Calculated properties

| crystal | space group | case | functional | remark | result | lab value |
|---|---|---|---|---|---|---|
| hexagonal ZnTi3N(10-10) slab | P63/mmc | 9.8 Å thick | PBEsol | - | electronic density of states near the Fermi level (within about 0.2 eV) 0.842 states/eV per atom | - |
| ScZrN2 | P4/mmm | (110) surface, 9.0 Å film | HSE06 | - | electronic density of states near the Fermi level (within about 0.2 eV) 0.142 states/eV per atom | - |
| rhombohedral Ir3Ru(11-20) slab | R-3m | 12.1 Å thick | PBEsol | - | electronic density of states near the Fermi level (within about 0.2 eV) 1.221 states/eV per atom | - |
| tetragonal Ru3W(100) slab | I4/mmm | 7.6 Å thick | AM05 | - | electronic density of states near the Fermi level (within about 0.2 eV) 1.093 states/eV per atom | - |
| Y2CaTe3 | - | slab cut parallel to the (010) plane, thickness ≈ 9 Å, Sr substituted for the outermost Ca | r2SCAN | - | electronic density of states near the Fermi level (within about 0.2 eV) 0.449 states/eV per atom | - |
| orthorhombic Ir2Mo(100) slab | Pnma | 9.5 Å thick | GAM | - | electronic density of states near the Fermi level (within about 0.2 eV) 0.994 states/eV per atom | - |
| tetragonal Sn3AuBa(100) slab | I4mm | 7.5 Å thick | PBEsol | doubtful | electronic density of states near the Fermi level (within about 0.2 eV) 0.557 states/eV per atom | - |
| monoclinic Hg2Rb4O(010) slab | C2/m | 10.7 Å thick | HSE06 | - | electronic density of states near the Fermi level (within about 0.2 eV) 0.465 states/eV per atom | - |
| L12 Al3Yb(311) slab | - | 7.6 Å thick | r2SCAN | doubtful | electronic density of states near the Fermi level (within about 0.2 eV) 0.803 states/eV per atom | - |
| tetragonal Ga3RhCa(100) slab | I4mm | 10.5 Å thick | HSE06 | - | electronic density of states near the Fermi level (within about 0.2 eV) 0.389 states/eV per atom | - |
| monoclinic SnAu2In2(010) slab | P21/m | 9.4 Å thick | HISS+SOC | doubtful | electronic density of states near the Fermi level (within about 0.2 eV) 0.427 states/eV per atom | - |
| Fe | P6/mmm | - | PBEsol+SOC | - | electronic density of states near the Fermi level (within about 0.2 eV) 1.758 states/eV per atom; maximum site-projected spin moment 0.007 μ_B | Fe (γ (fcc)): ordered moment = 0.7 μB (for Fe, precipitates in fcc copper, 1.5-4.6 K, neutron diffraction) |
| AuSnBi | F-43m | (110) surface, 12.1 Å film | PBEsol | doubtful | electronic density of states near the Fermi level (within about 0.2 eV) 0.434 states/eV per atom | - |
| tetragonal Ga3PtLa(100) slab | I4mm | 10.8 Å thick | HISS | - | electronic density of states near the Fermi level (within about 0.2 eV) 0.430 states/eV per atom | - |
| tetragonal CeTeCl | P4/nmm | - | PBEsol+SOC | - | electronic density of states near the Fermi level (within about 0.2 eV) 2.824 states/eV per atom | - |
| NbScGe | - | slab cut parallel to the (001) plane, thickness ≈ 7 Å, indices referred to the ordered cell, Sb substituted for the outermost Sc | LDA | doubtful | electronic density of states near the Fermi level (within about 0.2 eV) 0.463 states/eV per atom | - |
| tetragonal Mn2Ge(100) slab | I4/mmm | 8.8 Å thick | r2SCAN | - | electronic density of states near the Fermi level (within about 0.2 eV) 0.655 states/eV per atom; spin polarisation near the Fermi level -42.06 % | - |
| orthorhombic ZnCo2Y2(100) slab | Immm | 6.1 Å thick | r2SCAN | - | electronic density of states near the Fermi level (within about 0.2 eV) 0.920 states/eV per atom | - |
| Pr2Fe2O3Se2 | I4/mmm | (100) surface, 3.9 Å film | PBEsol+SOC | doubtful: differences from other cells or methods may come from unequal k-meshes, smearings or other settings | electronic density of states near the Fermi level (within about 0.2 eV) 1.677 states/eV per atom; magnitude of the largest atomic orbital magnetic moment 1.538 μ_B | - |
| tetragonal Pd4RhCa5(101) slab | P4/mmm | 10.3 Å thick | r2SCAN+rVV10 | - | electronic density of states near the Fermi level (within about 0.2 eV) 0.408 states/eV per atom | - |
| tetragonal Mn2PrGe2 | I4/mmm | - | mBEEF | - | electronic density of states near the Fermi level (within about 0.2 eV) 1.468 states/eV per atom; spin polarisation near the Fermi level 44.66 %; maximum site-projected spin moment 3.244 μ_B | ordered moment = 3.23 μB (for Mn, 10 K, neutron diffraction) |
| tetragonal ordered LaIn0.5Ga0.5 | P4/mmm | - | PBEsol | - | electronic density of states near the Fermi level (within about 0.2 eV) 0.627 states/eV per atom; average Fermi velocity 3.200 10⁵ m/s | - |
| tetragonal IrTaSr(100) slab | P4/nmm | 9.0 Å thick | PBEsol | - | electronic density of states near the Fermi level (within about 0.2 eV) 1.192 states/eV per atom | - |
| VCr8 | I4/mmm | (100) surface, 12.7 Å film | r2SCAN | doubtful: a missing or small moment may come from starting with too little spin, or none | electronic density of states near the Fermi level (within about 0.2 eV) 0.904 states/eV per atom | - |